1. Mg2Au3Sb (space group P-3m1): vdW-DF-cx formation energy -0.4 eV/atom
2. Sc6TeS12 (space group R-3): SOGGA formation energy -1.4 eV/atom
3. BaBO3 (space group P1): DFT-LDA formation energy -2.7 eV/atom
4. ordered Hf0.5Ti0.5N (space group Pmmn): OFR2 (remark: doubtful: it includes the strain energy of another functional's geometry) formation energy -2.0 eV/atom
5. La2Au3Si (space group Pmm2): GGA-PBEsol formation energy -0.8 eV/atom
6. In3Sb2 (space group P-3m1): MACE-MPA-0 (machine-learned potential) formation energy 0.0 eV/atom
7. W2RuNi (space group Pmm2): PET-OMat-S (machine-learned potential) formation energy 0.1 eV/atom
8. ZrCuSiP (space group P4/nmm): DFT-LDA formation energy -0.8 eV/atom
9. Nb3VSi2C2 (space group P3m1): SevenNet-0 (machine-learned potential) formation energy -0.6 eV/atom
10. strontium plumbate (space group I4/mcm): SCAN (remark: doubtful: it includes the strain energy of another functional's geometry) formation energy -1.9 eV/atom; vs observed: SrPbO3 (Pnma): formation enthalpy -949.4 kJ/mol (powder, 298.15 K, isoperibol solution calorimetry in 6M HCl)
11. Sc3Bi2 (space group R-3m): r²SCAN+rVV10 formation energy -0.6 eV/atom
12. SrCdOSe (space group P63mc): MS1 formation energy -1.7 eV/atom
13. ordered Ga0.5Al0.5Sb (space group Pmn21): PBEsol+D3(BJ) formation energy 0.0 eV/atom
14. Zn4SeTe3 (space group Cmmm): WC formation energy -0.2 eV/atom
15. ZnTl2SiP4 (space group I-42m): WC formation energy 0.0 eV/atom
16. PbGeS2Se2 (space group C2/m): vdW-DF2 formation energy -0.2 eV/atom
17. AlB2P2As (space group I-4m2): AM05 formation energy -0.2 eV/atom
18. Sc2Si2S7 (space group C2/m): AM05 formation energy -1.0 eV/atom
19. BaAgAu2Zn (space group I-4m2): DFT-LDA formation energy -0.3 eV/atom
20. TiCoSi (space group P-62m): HSE06 hybrid DFT (remark: doubtful: it includes the strain energy of another functional's geometry) formation energy -0.6 eV/atom
21. BaPdTe (space group F-43m): r²SCAN-L formation energy -1.1 eV/atom
22. CaCoGeSi2 (space group I4mm): RPA@r²SCAN formation energy -0.3 eV/atom
23. Ca6S5Se (space group C2/m): r2SCAN meta-GGA formation energy -2.4 eV/atom
24. Fe4Pt5 (space group I4/mmm): mBEEF formation energy -0.3 eV/atom
25. Ba3SeTe2 (space group Immm): r²SCAN+rVV10+SOC formation energy -2.2 eV/atom
26. Ag2AlBO4 (space group I-4): HSE06 hybrid DFT formation energy -1.8 eV/atom
27. HfRuCoAl (space group F-43m): GGA-PBEsol formation energy -0.7 eV/atom
28. L12 TiAl3 (space group Pm-3m): LAK formation energy -0.4 eV/atom; vs observed: TiAl3 (I4/mmm): formation enthalpy -34 kcal/mol
29. YZr2Al6 (space group P6/mmm): r2SCAN meta-GGA formation energy -0.5 eV/atom
30. Hg4Sn3PbS4 (space group P3m1): GGA-PBEsol formation energy -0.2 eV/atom
31. Tl6Si5 (space group R-3c): PET-MAD-S 1.6 (machine-learned potential) formation energy 0.5 eV/atom
32. Mn2RuC6As6 (space group P-31m): HSE06 hybrid DFT formation energy 1.2 eV/atom